First-principles data

In experiments on unstrained C12H10Cl2HgN2O4 (P-1), the volume is 11.63 Å³/atom (298 K, diffraction). C12H10Cl2HgN2O4 (P-1, No. 2) (-4.5% biaxial strain in the (001) plane) was studied in PET-OMat-S+D3(BJ) (machine-learned potential), where its volume equals 10.6 Å³ per atom.
Within DFT (r2SCAN), Zr2AgNi3In2 (P-4m2, No. 115) is found to have a volume of 16.4 Å³ per atom.
Within DFT (LDA), NaSrSb (P63/mmc, No. 194) (+0.5% uniaxial strain along [1-100]) is found to have a volume of 30.0 Å³ per atom.
Within PET-OMat-S (machine-learned potential), NbPt6Sn (P4/mmm, No. 123) is found to have a volume of 16.4 Å³ per atom.
LaPtGa2 (Cmmm, No. 65) (-1.5% biaxial strain in the (010) plane) was studied in DFT-PBEsol, where its volume equals 20.3 Å³ per atom.
Within DFT-PBEsol, Ti2NiAl3 (Cmmm) is found to have a volume of 14.5 Å³ per atom.
Within HISS, Hf4N2O5 (I4cm, No. 108) is found to have a volume of 11.6 Å³ per atom.
Within DFT (r2SCAN), K2PdF3Cl (Amm2, No. 38) is found to have a volume of 19.7 Å³ per atom.
TiNi5 (P63/mmc, No. 194) was studied in MEAM (force field), where its volume equals 12.1 Å³ per atom.
Within DFT (r2SCAN), Ti2Fe2Rh2InAl (P-4m2) is found to have a volume of 13.8 Å³ per atom.
Within DFT (LDA), SrSn2Te3 (Immm) is found to have a volume of 32.0 Å³ per atom.
Within r2SCAN+rVV10, Sn3Br8 (P21/c, No. 14) is found to have a volume of 31.5 Å³ per atom.
Within DFT (r2SCAN), Ni2Se3 (R-3, No. 148) (-0.5% biaxial strain in the (0001) plane) is found to have a volume of 17.3 Å³ per atom.
Within EAM (force field), FePt3Ni2 (Cmmm) is found to have a volume of 12.7 Å³ per atom.
MgV5O12 (C2, No. 5) (-1% uniaxial strain along [100]) was studied in hybrid DFT (HSE06), where its volume equals 13.5 Å³ per atom.
In the lab, Na3NpO4 (Fmmm) shows a volume of 13.41 Å³/atom (298 K, diffraction). Na3NpO4 (Fmmm, No. 69) was studied in DFT-PBEsol, where its volume equals 13.1 Å³ per atom.
Within DFT-PBEsol, LiAgAl2Sn2Se8 (Imm2, No. 44) (+1% uniaxial strain along [001]) is found to have a volume of 23.3 Å³ per atom.
As measured, Sn (I41/amd) has a volume of 27.05 Å³/atom (diffraction). Within DFT-PBEsol, Sn (Pm-3m) is found to have a volume of 27.9 Å³ per atom.
Within DFT-PBEsol, Fe5Ge (P-3m1, No. 164) (no spin) is found to have a volume of 10.6 Å³ per atom.
Fe2Co5Zn (I4/mmm) was studied in DFT-PBEsol, where its volume equals 11.0 Å³ per atom.
Measurements on CO2 (Pa-3) find a volume of 14.82 Å³/atom (150 K, diffraction). Within rVV10, CO2 (P42/mnm) (remark: doubtful: two programs disagree under rVV10) is found to have a volume of 14.0 Å³ per atom.
Within OFR2, CsCrS2O8 (P-3) is found to have a volume of 14.5 Å³ per atom.
AgCuCoSn (Pmmm, No. 47) was studied in LAK, where its volume equals 15.9 Å³ per atom.
Within hybrid DFT (HSE06), FeIr6Cu (P4/mmm, No. 123) (remark: doubtful) is found to have a volume of 13.7 Å³ per atom.
Zr2Co3Ni (R-3m, No. 166) (+0.75% biaxial strain in the (10-10) plane) was studied in EAM (force field), where its volume equals 13.9 Å³ per atom.
SrZrPI (R3m) was studied in DFT-PBEsol, where its volume equals 26.3 Å³ per atom.
Within MACE-MPA-0 (machine-learned potential), Pd7In (I4/mmm, No. 139) (-1.5% uniaxial strain along [001]) is found to have a volume of 16.0 Å³ per atom.
Experiment gives unstrained Cu3As2O8 (P21/c) a volume of 11.37 Å³/atom (diffraction). Cu3As2O8 (P-1, No. 2) (-0.75% uniaxial strain along [100]) was studied in DFT-PBEsol (remark: not the ground state), where its volume equals 11.8 Å³ per atom.
Within MACE-MPA-0 (machine-learned potential), K2Se5 (C2/m) (at 1 GPa) is found to have a volume of 29.3 Å³ per atom.
In the lab, TiCr2 (P63/mmc) shows a volume of 14.05 Å³/atom (diffraction). C14 Laves phase TiCr2 was studied in DFT (r2SCAN), where its volume equals 13.2 Å³ per atom.
When unstrained CrB2 (P6/mmm) is measured, the volume is 7.82 Å³/atom (diffraction). AlB2-type chromium diboride (-0.5% uniaxial strain along [0001]) was studied in SevenNet-l3i5 (machine-learned potential), where its volume equals 7.6 Å³ per atom.
MgGa2Te4 (Ama2) was studied in DFT-PBEsol, where its volume equals 31.6 Å³ per atom.